r2SCAN+D4 run on villiaumite (NaF) finished: bulk modulus = 55 GPa [expt.: bulk modulus = 46.4 GPa (300 K, Birch equation fit, diamond anvil X-ray diffraction)]
DFT (r2SCAN) run on alpha-CoI2 finished: energy of formation = -0.26 eV per atom [expt.: formation enthalpy = -88.7 kJ/mol (298 K)]
LAK run on theta-Al2Cu (space group I4/mcm) finished: elastic constant C33 = 218 GPa, elastic constant C44 = 27.3 GPa, elastic constant C66 = 44.2 GPa
r2SCAN+D4 run on chalcopyrite LiInTe2 (space group I-42d) finished: energy of formation = -0.77 eV per atom
vdW-DF2 run on AlHfAu2 (space group Fm-3m) finished: energy of formation = -0.43 eV per atom
revTPSS run on CsCl-type CoTi finished: spin moment of Ti = 0.06 μB, spin moment of Co = 1.04 μB
r2SCAN with spin-orbit coupling run on ZnTe (space group F-43m), on the r2SCAN+rVV10 structure finished: computed band gap = 1.60 eV [expt.: band gap = 2.26 eV (cubic, 300 K)]
DFT (r2SCAN) run on MoBr3 (space group Pmmn) (remark: in its own antiferromagnetic order) finished: net moment = 0.00 μB per atom
PBEsol+U run on spinel CdCr2S4 (space group Fd-3m) (remark: on the crystal relaxed again in that) finished: electronic permittivity = 8.91 [expt.: electronic permittivity = 7 (normal cubic spinel, single crystal, 300 K, far-infrared reflectivity fit)]
r2SCAN+rVV10 run on rock-salt ZrN finished: lattice constant a = 4.577 Å [expt.: a = 4.61 Å (rock salt)]
B3LYP run on zinc-blende AlAs (space group F-43m) finished: elastic constant C33 = 112 GPa, elastic constant C44 = 58.3 GPa, elastic constant C66 = 58.3 GPa [expt.: C44 = 57.2 GPa (zinc blende, 300 K)]
DFT (LDA) run on Ni3TeO6 (space group R3) finished: net moment = 0.20 μB per atom
hybrid DFT (HSE06) run on monazite-type SrSeO4 finished: computed band gap = 6.02 eV
DFT (r2SCAN) run on Ni3B2O6 kotoite finished: spin moment of Ni = 1.66 μB
vdW-DF-cx run on C15 Zn2Hf finished: longitudinal speed of sound = 4.41 km/s, transverse speed of sound = 2.44 km/s, Debye temperature = 322 K [expt.: Debye temperature = 289 K (cubic Laves phase, MgCu2 type, polycrystal, calorimetric, at 0 K, zero field)]
DFT (LDA) run on rock-salt BaSe finished: highest phonon at Γ with LO-TO splitting = 172 cm⁻¹, LO phonon at Γ = 172 cm⁻¹ [expt.: zone-centre LO phonon = 156 cm⁻¹]